{"compound": "NbVW", "space_group": "P3m1", "method": "DFT-r2SCAN", "density of states within about 0.2 eV of the Fermi energy [states/eV per atom]": 1.107, "average band velocity magnitude at EF [10⁵ m/s]": 3.867, "direction-averaged ωp [eV]": 6.654, "ħω_p,ab [eV]": 6.623, "intraband plasma energy for polarisation parallel to the c axis [eV]": 6.715, "orientation-averaged ρλ product [10⁻¹⁶ Ω m²]": 5.909}
{"compound": "SrNi2P2", "space_group": "I4/mmm", "method": "SevenNet-0 (machine-learned potential)", "softest optical mode frequency at q = 0 (negative if unstable) [cm^-1]": 88.73}
{"compound": "GaAlB2N4", "space_group": "Amm2", "system": "(001)-plane biaxial strain: -2.25%", "method": "DFT-r2SCAN", "softest optical mode frequency at q = 0 (negative if unstable) [cm^-1]": 203.1}
{"compound": "AgInSTe", "space_group": "I212121", "method": "MACE-MPA-0+D3(BJ) (machine-learned potential)", "formation energy [eV atom⁻¹]": -0.32}
{"compound": "NaZrRhSn", "space_group": "F-43m", "method": "LAK", "calculated Eg [eV]": 1.33}
{"compound": "Zr3TaNi2", "space_group": "Fmm2", "method": "r2SCAN+rVV10", "density of states within about 0.2 eV of the Fermi energy [states/eV per atom]": 0.863}
{"compound": "Si3Ge7", "space_group": "R3m", "system": "(0001)-plane biaxial strain: +2%", "method": "DFT-PBEsol", "remark": "doubtful: the gap is so narrow that the bands may be crossed or inverted", "calculated Eg [eV]": 0.02}
{"compound": "orthorhombic tridymite (SiO2)", "space_group": "C2221", "system": "-1% uniaxial strain along [001]", "method": "Vashishta (force field)", "V/N [Å³/atom]": 14.3, "measured": "unstrained SiO2 (C2221): volume 15.08 Å³/atom (diffraction)"}